Computed values

In experiments on Tl3FeCl5 (I4/mcm), the volume is 28.89 Å³/atom (diffraction). Calculations on Tl3FeCl5 (I422) with r2SCAN+U+rVV10 yield a volume of 27 Å³ per atom.

With r2SCAN meta-GGA, we obtain for Sc2HfN2 (R-3m) a volume of 14 Å³ per atom.

Calculations on HfSnO3 (R-3) with r2SCAN+rVV10 yield a volume of 17 Å³ per atom.

As measured, SrGeTeO6 (P312) has a volume of 13.34 Å³/atom (diffraction). Calculations on SrGeTeO6 (P-31c) with r2SCAN meta-GGA yield a volume of 14 Å³ per atom.

Calculations on Ba2NiP2 (C2/m) with r2SCAN+rVV10 yield a volume of 25 Å³ per atom.

With r2SCAN+rVV10, we obtain for TmAgTe2 (P-421m) a volume of 28 Å³ per atom.

When BaSi2O5 (Pnma) is measured, the volume is 15.05 Å³/atom (diffraction). Calculations on orthorhombic BaSi2O5 with r2SCAN meta-GGA yield a volume of 16 Å³ per atom.

When LaP3O9·3H2O (P-6) is measured, the volume is 10.91 Å³/atom (298 K, diffraction). With r2SCAN meta-GGA, we obtain for LaP3O9·3H2O (P-6) a volume of 11 Å³ per atom.

In the lab, V4O9 (Pnma) shows a volume of 11.76 Å³/atom (diffraction). With r2SCAN+U, we obtain for V4O9 (C2/m) a volume of 13 Å³ per atom.

Calculations on La6Ni6P17 (I-43m) with r2SCAN meta-GGA yield a volume of 18 Å³ per atom.

When RbAuO2 (Cmcm) is measured, the volume is 20.89 Å³/atom (diffraction). With r2SCAN meta-GGA, we obtain for RbAuO2 (Cmcm) a volume of 22 Å³ per atom.

When RbVCl3 (P63/mmc) is measured, the volume is 25.77 Å³/atom (diffraction). Calculations on RbVCl3 (P63/mmc) with r2SCAN+U+rVV10 yield a volume of 25 Å³ per atom.